First-principles data

CSi3 (No. 164) / DFT (PBEsol) / elastic-constant Debye temperature T_D: 652.0 K
PbZnBr2I2 (C2/m) / rVV10 / mean atomic volume: 34.0 Å³ per atom
Rb2TeBr4 (No. 139) / optB88-vdW (remark: without LO-TO splitting) / ω_max(Γ): 153 cm-1
Pt3Ti2 (No. 12) / DFT-LDA (remark: doubtful: it includes the strain energy of another functional's geometry) / formation energy from the elements: -0.93 eV/atom
GaK4B3C4 (No. 44) / DFT-LDA (remark: doubtful: it includes the strain energy of another functional's geometry) / alloy formation enthalpy from the P63/mmc parent compounds KBC and KGaC: 125.4 meV atom⁻¹
Al2GaPtCa (No. 107) / HSE06 hybrid DFT / theoretical electronic band gap: 0.00 eV
MgBa3O (No. 221) / DFT-LDA / formation energy from the elements: -1.19 eV/atom
AlInO3 (No. 160), +1.5% [11-20] uniaxial strain, lateral dimensions fixed / DD-PBE0 / theoretical electronic band gap: 4.45 eV
Zn4NiY (No. 160), using the YPdZn4 cell parameters / DFT (PBEsol) / lowest zone-center optical phonon frequency (negative if imaginary): 66.68 cm-1
HgCu2GeS2Te2 (No. 42), -0.8% (010) biaxial strain / HSE06 hybrid DFT / strain energy per atom: 1.038 meV atom⁻¹ / mean in-plane stress (negative in compression): -0.850 GPa
Zn2BeSTe2 (No. 186), +1.5% (11-20) biaxial strain / SCAN / theoretical electronic band gap: 0.69 eV
SnCuLiMgS4 (No. 82) / RS-DDH+SOC / theoretical smallest valence-to-conduction band gap at the same k-point: 2.505 eV
KHBrI (Pm) / DFT-LDA (remark: without LO-TO splitting) / ω_max(Γ): 1387 cm-1
Sc3PdN (I4/mcm) / DFT (PBEsol) (remark: without LO-TO splitting) / ω_max(Γ): 480 cm-1
MnAuS2 (No. 166) / DFT (PBEsol) / elastic constant C12: 50.54 GPa / elastic constant C13: 91.39 GPa / elastic constant C33: 362.1 GPa / elastic constant C44: 28.24 GPa / largest local spin magnetic moment μ_spin: 1.932 μ_B / Poisson's ratio (Hill): 0.326
Pd4Mn4Ge (No. 139) / r2SCAN meta-GGA (remark: not the ground state) / formation energy from the elements: -0.34 eV/atom
ordered CdS0.2Se0.2Te0.6 (No. 160) / MACE-MPA-0 (machine-learned potential) / formation energy from the elements: -0.52 eV/atom
chalcopyrite AlAgS2 / PBEsol+D3(BJ) / mean atomic volume: 20.4 Å³ per atom [experimental value: volume 20.80 Å³/atom (diffraction)]
SrGeO2 (No. 59) / r2SCAN+rVV10 / mean atomic volume: 19.0 Å³ per atom
MgCd2SbClI2 (Pm) / r2SCAN meta-GGA / mass per unit volume: 4.121 g/cm³ / average nearest-neighbour interatomic distance: 2.705 angstrom / lattice parameter a: 7.488 angstrom / b-axis lattice constant: 4.595 angstrom / cell length c: 7.734 angstrom / β angle of the conventional unit cell: 91.52 deg
B4PAs2Sb (Pmm2), +0.5% biaxial strain in the (100) plane / DFT (PBEsol) (remark: without LO-TO splitting) / ω_max(Γ): 717 cm-1
AlPd7 (No. 225), using the Ag7Al cell parameters / AM05 / theoretical electronic band gap: 0.00 eV
Ga2Co2ZrLa (No. 164) / MACE-MPA-0 (machine-learned potential) / formation energy from the elements: -0.48 eV/atom
MoRuV6 (No. 123) / LAK / mean atomic volume: 14.0 Å³ per atom